Crystal & Symmetry & System & observed & Theory & Remark & Result \\
\hline
eta-AuSn4 & Ccce & - & - & LDA+SOC & - & density of states within about 0.2 eV of the Fermi level 0.454 states/eV per atom \\
ordered Ge0.125Si0.875 & P-43m, no. 215 & - & - & DFT (r2SCAN) & - & Poisson's ratio (Hill average) 0.210; Vickers hardness (empirical estimate) 10.23 GPa; longitudinal speed of sound in a polycrystal 8.213 km/s; transverse speed of sound in a polycrystal 4.974 km/s; elastic Debye temperature 599.0 K \\
orthorhombic tridymite (silica) & C222_1, no. 20 & +1.6% axial strain along [100] at fixed cross-section & unstrained SiO2 (rutile (stishovite), P42/mnm): highest zone-centre phonon = 967 cm⁻¹ (Raman scattering) & BKS (force field) & without LO-TO splitting & highest zone-center phonon frequency 1270 cm⁻¹ \\
WTi3Si2Ge2 & Pm, no. 6 & - & - & SevenNet-0 (machine-learned potential) & doubtful: it relaxed to a cell whose proportions differ from the given one's by over 8% & volume 16 Å³ per atom \\
titanium aluminide (TiAl) & P2/m, no. 10 & - & TiAl (P4/mmm): formation enthalpy = -0.3783 eV/atom (from fcc Al and alpha-Ti) & DFT (r2SCAN) & - & formation energy -0.4 eV per atom \\
Cs2AgGaCl6 & P4/mmm, no. 123 & - & - & DFT (PBEsol) & - & density of states within about 0.2 eV of the Fermi level 0.111 states/eV per atom \\
Ga2InAl2N5 & R3m, no. 160 & - & - & DFT (r2SCAN) & - & calculated band gap 2.5 eV \\
cubic perovskite cesium cadmium fluoride & Pm-3m, no. 221 & - & - & PBE+D3 & - & volume 19 Å³ per atom \\